Computed values

[DFT-r2SCAN] RbSbTe2 (R3m), (11-20) slab, 6.7 Å thick layer: calculated bandgap = 0.89 eV
[rVV10] NbMo2Se6 (Cm): density of states within about 0.4 eV of the Fermi energy = 0.440 states/eV per atom
[DD-PBE0] rhombohedral LaGaO3, Eu_La, 25% Eu doping: calculated largest eigenvalue gap in the neighborhood of the Fermi level = 3.241 eV, calculated HOMO-LUMO energy gap ΔEHL = 2.231 eV, total spin magnetic moment of the cell = 6 μB, largest atomic spin magnetic moment = 5.923 μB [experimental value: undoped LaGaO3 (Pnma): band gap = 4.4 eV]
[DFT-PBEsol] LaCoAl (Pbcm), (100) slab, 16.7 Å thick layer: surface energy σ = 0.78 J m⁻²
[DFT-r2SCAN] RuCuAl2 (Fm-3m), (110) slab, 8.4 Å thick layer: calculated bandgap = 0.00 eV
[PET-MAD-S 1.6 (machine-learned potential)] Ca3Sn (P6_3/m), neutral v_Sn, 24-atom supercell, Ca-rich conditions: energy of formation = 0.86 eV
[SOGGA11] FeOBr (P2/c): calculated largest eigenvalue gap in the neighborhood of the Fermi level = 0.223 eV, calculated HOMO-LUMO energy gap ΔEHL = 0.223 eV
[vdW-DF3-opt1] Y3PtAu2In3 (P-62m), (10-10) slab, 13.3 Å thick layer (remark: doubtful: it includes the strain energy of another functional's geometry): surface energy σ = 1.52 J m⁻²
[DFT-PBEsol] Cd3HgTe4 (Amm2), In_Hg, 1 out of 4 (remark: doubtful): substitutional energy = 0.06 eV
[DFT-HSE06] Ti2Ni3Cu (P-3m1): calculated bandgap = 0.00 eV
[DFT-PBEsol] NbFe4Pt5 (P4/mmm), (110) slab, 7.7 Å thick layer: surface energy σ = 2.57 J m⁻²
[DFT-HSE06] VIrCoAl (F-43m), (110) surface, 4.2 Å film: net magnetic moment μ = 0.53 Bohr magnetons per atom